Calculated properties

Experimentally, CoSi2 (Fm-3m) has a work function of 4.62 eV (polycrystal).
Task: estimate the PBEsol result for the (110) surface of fluorite-type CoSi2 (Fm-3m) (5.6 Å film).
Answer: work function 4.93 eV

Task: estimate the optB88-vdW result for Ti3CN2(0 1 0) surface (Immm, orthorhombic) (4.2 Å thick layer).
Answer: work function 3.23 eV

Q: What does r²SCAN give for a (110) film of InAs (about 11 Å thick, with N for the outermost As)?
A: The work function is 4.65 eV.

Q: What does r2SCAN+D3(BJ) give for half-Heusler ZrPtSn(1 1 0) surface (11.3 Å thick layer)?
A: The work function is 4.21 eV.

Task: estimate the PBE result for ScTaFe(1 1 0) surface (Fmmm, orthorhombic) (9.0 Å thick layer) (remark: doubtful).
Answer: work function 3.68 eV

Measurements on Sc (P63/mmc) find a work function of 3.5 eV.
Q: What does LDA give for alpha-Sc(0001) surface (20.3 Å thick layer)?
A: The work function is 3.72 eV.

Q: What does PBE+D3(BJ) give for a two-dimensional structure of MoReS4 (Cm, monoclinic) (number of layers: 2)?
A: The work function is 4.39 eV.

Task: estimate the PBEsol result for MoCoSi(1 1 0) surface (F-43m, cubic) (3.9 Å thick layer).
Answer: work function 4.67 eV

Q: What does PBEsol give for rock-salt ScN(0 0 1) surface (Fm-3m, cubic) (13.5 Å thick layer)?
A: The work function is 3.59 eV.

Task: estimate the PBEsol result for a thin film exposing the (010) face of TaMo (film thickness ~9 Å, {110}-oriented with respect to the parent cubic axes, Ti in place of the outermost Ta).
Answer: work function 4.52 eV

Q: What does PBEsol give for Ta2CN(1 0 0) surface (Imm2, orthorhombic) (7.4 Å thick layer)?
A: The work function is 4.41 eV.

Q: What does optB88-vdW give for CoPdGe(1 0 0) surface (P4/nmm, tetragonal) (8.9 Å thick layer)?
A: The work function is 4.66 eV.

Task: estimate the r²SCAN result for the (100) surface of Sr2Pt2Cd (Immm) (4.5 Å film).
Answer: work function 3.10 eV

When PtSi (Pnma) is measured, the work function is 4.97 eV.
Task: estimate the PBE result for orthorhombic PtSi(0 0 1) surface (11.9 Å thick layer).
Answer: work function 4.72 eV

In experiments on TaS2 (P63/mmc), the work function is 5.6 eV.
Task: estimate the PBE result for a sheet of 3R-TaS2 (R3m) (1 layer).
Answer: work function 5.95 eV

Q: What does PBEsol give for RuNiAl4(11-20) surface (R-3m, rhombohedral) (6.1 Å thick layer)?
A: The work function is 4.43 eV.

Task: estimate the LDA result for a thin film exposing the (110) face of WMo2 (thickness ~9 Å, Re replacing the outermost Mo atoms).
Answer: work function 5.18 eV

Task: estimate the LDA result for KHg2(1 1 0) surface (Imma, orthorhombic) (8.6 Å thick layer).
Answer: work function 3.11 eV

Task: estimate the PBE result for a sheet of HfSnTeSSe2 (remark: doubtful).
Answer: work function 5.54 eV

Task: estimate the r²SCAN result for fluorite-type AuAl2(1 1 1) surface (13.9 Å thick layer).
Answer: work function 4.36 eV

Task: estimate the LDA result for TiTaSi4(1 0 0) surface (Pmma, orthorhombic) (5.3 Å thick layer).
Answer: work function 4.79 eV

Q: What does PBE give for HfZr2Ni3Al3(0 1 0) surface (Amm2, orthorhombic) (17.7 Å thick layer)?
A: The work function is 3.69 eV.

Q: What does PBEsol give for a thin film exposing the (111) face of CeSn3 (thickness ~8 Å, La replacing the outermost Ce atoms)?
A: The work function is 3.85 eV.

Task: estimate the PBE result for B20 PtAl(0 0 1) surface (4.9 Å thick layer).
Answer: work function 4.71 eV

Q: What does PBE give for TiMoSi2(0 1 0) surface (P-6m2, hexagonal) (8.8 Å thick layer)?
A: The work function is 3.67 eV.

Q: What does WC give for TaAg(0 0 1) surface (P4/nmm, tetragonal) (6.0 Å thick layer)?
A: The work function is 4.77 eV.

Q: What does BLYP give for the (100) surface of LaIrSi3 (I4mm) (8.5 Å film)?
A: The work function is 3.70 eV.

Q: What does PBE give for TiMoN2(10-10) surface (P-3m1, trigonal) (9.8 Å thick layer)?
A: The work function is 4.15 eV.

Task: estimate the r2SCAN+rVV10 result for HfTiN(0 1 0) surface (Cmmm, orthorhombic) (11.2 Å thick layer).
Answer: work function 3.68 eV

Task: estimate the PBE result for CoPtGeSi(0 1 0) surface (Pmc21, orthorhombic) (6.0 Å thick layer).
Answer: work function 4.60 eV

Q: What does r²SCAN give for a thin film exposing the (100) face of InBi (thickness ~10 Å, Sb replacing the outermost Bi atoms)?
A: The work function is 4.18 eV.

Task: estimate the PBEsol result for ZrTa2C3(11-20) surface (P-3m1, trigonal) (9.6 Å thick layer).
Answer: work function 3.77 eV